Computed values

- Rb2PdSe2 (space group Immm, #71): DFT (r2SCAN) average volume per atom 30 Å3/atom
- PbCu2O2 (space group C2/c, #15): DFT (r2SCAN) average volume per atom 15 Å3/atom [experiment: volume = 15.08 Å³/atom (diffraction)]
- YBS3 (space group Pna2_1, #33): DFT (PBE) average volume per atom 19 Å3/atom
- MoIBr3 (space group P-1, #2): r2SCAN+rVV10 average volume per atom 32 Å3/atom
- Ba2HfZrO6 (space group Fm-3m, #225): DFT (PBE) average volume per atom 15 Å3/atom
- B4CO4 (space group Cc): DFT (r2SCAN) average volume per atom 7 Å3/atom
- PdTe2 (space group P-3m1, #164): vdW-DF-cx average volume per atom 24 Å3/atom [experiment: volume = 23.90 Å³/atom (113 K, diffraction)]
- LaBiS3 (space group Cmcm, #63): HSE06+D3 average volume per atom 24 Å3/atom
- T′-La2CuO4 (space group I4/mmm, #139): hybrid DFT (HSE06) average volume per atom 14 Å3/atom [experiment: La2CuO4 (Cmce): volume = 13.58 Å³/atom (diffraction)]
- Fe2SbO6 (space group P4_2nm, #102): DFT (r2SCAN) average volume per atom 10 Å3/atom
- KHg(CN)3 (space group P2_1, #4): r2SCAN+rVV10 average volume per atom 19 Å3/atom
- Mg5CdS6 (space group P3m1, #156): r2SCANh average volume per atom 23 Å3/atom
- KMnF3 (space group I4/mcm, #140): r2SCAN+rVV10 average volume per atom 14 Å3/atom [experiment: KMnF3 (Pm-3m): volume = 14.70 Å³/atom (298 K, diffraction)]
- Rb2KHoF6 (space group P2_1/c, #14): r2SCAN+rVV10 average volume per atom 19 Å3/atom
- Sr2BN2Cl (space group Pnma, #62): DFT (r2SCAN) average volume per atom 20 Å3/atom [experiment: volume = 19.73 Å³/atom (diffraction)]
- WF3 (space group R-3c): DFT (r2SCAN) average volume per atom 14 Å3/atom
- BaYbTe2 (space group R-3m): DFT (PBE) average volume per atom 37 Å3/atom
- Ba2S3 (space group I41md): r2SCAN+rVV10 average volume per atom 28 Å3/atom
- NaLiBe2N2 (space group P21): r2SCAN+rVV10 average volume per atom 10 Å3/atom
- SrPr2Sc2O7 (space group I4/mmm, #139): DFT (r2SCAN) average volume per atom 14 Å3/atom
- Cs2AgCl3 (space group P63/mmc): r2SCAN+rVV10 average volume per atom 36 Å3/atom [experiment: Cs2AgCl3 (Pnma): volume = 34.51 Å³/atom (diffraction)]
- VOBr (space group R-3m): r2SCAN+rVV10 average volume per atom 16 Å3/atom [experiment: VOBr (Pmmn): volume = 17.92 Å³/atom (diffraction)]
- W2IrB6 (space group C2/m, #12), non-spin-polarized: DFT (r2SCAN) average volume per atom 9 Å3/atom
- CsCuF5 (space group P4/mmm, #123): DFT (r2SCAN) average volume per atom 18 Å3/atom